DFT results

We ran r2SCAN meta-GGA on Ba3Ho4O9 (space group P-6) and found that its atomic volume is 17.2 Å3/atom. Experimentally, Ba3Ho4O9 (R3) has a volume of 16.86 Å³/atom (diffraction).
We ran HSE06 hybrid DFT on AgInAt4 (space group I-4) and found that its atomic volume is 50.2 Å3/atom.
When Mg5PbBi2 (space group P-3m1) is calculated with r2SCAN meta-GGA, the atomic volume is 28.1 Å3/atom.
When GeCH6 (space group R3) is calculated with r2SCAN+D4, the atomic volume is 11.5 Å3/atom.
We ran r2SCAN meta-GGA on ThRu2P2 (space group I4/mmm) and found that its atomic volume is 16.5 Å3/atom.
When Cs2NaBiI6 (space group Fm-3m) is calculated with r2SCAN+rVV10, the atomic volume is 45.5 Å3/atom.
We ran GGA-PBEsol on NbSCl (space group R3m) and found that its atomic volume is 20.1 Å3/atom.
We ran r2SCAN+rVV10 on PbSnS2 (space group Pmc21) and found that its atomic volume is 25.2 Å3/atom.
When Ba2ScGaTe5 (space group Cmc21) is calculated with r2SCAN+rVV10, the atomic volume is 34.2 Å3/atom.
We ran r2SCAN meta-GGA on Rh3H8 (space group I4/mmm) and found that its atomic volume is 6.7 Å3/atom.
When Ni2InSbO6 (space group R3) is calculated with r2SCAN+U, the atomic volume is 11.1 Å3/atom.
When Li2TmScO4 (space group R-3m) is calculated with r2SCAN meta-GGA, the atomic volume is 10.9 Å3/atom.